First-principles data

[CHGNet 0.3.0 (machine-learned potential)] L12 Ir3V, at a pressure of 3 GPa: volume = 14.0 Å³/atom [measured: Ir3V (Pm-3m) at ambient pressure: volume 13.83 Å³/atom (diffraction)]
[PET-MAD-S 1.6 (machine-learned potential)] Pb2FrF5 [I4/mmm]: volume = 19.6 Å³/atom
[HISS] ordered In1.5Al0.5AsBi [P3m1]: volume = 31.0 Å³/atom
[GGA-PBEsol] TaPO5 [P4/nmm], at a pressure of 5 GPa: volume = 11.5 Å³/atom [measured: TaPO5 (P21/c) at ambient pressure: volume 14.08 Å³/atom (diffraction)]
[MACE-MPA-0 (machine-learned potential)] Hf2SbS [R3m]: volume = 20.2 Å³/atom
[r2SCAN meta-GGA] Cu5Ge [C2/m]: volume = 12.0 Å³/atom
[SevenNet-l3i5 (machine-learned potential)] MoTi2C2 [Cm]: volume = 12.0 Å³/atom
[SOGGA] VWN [P3m1]: volume = 11.2 Å³/atom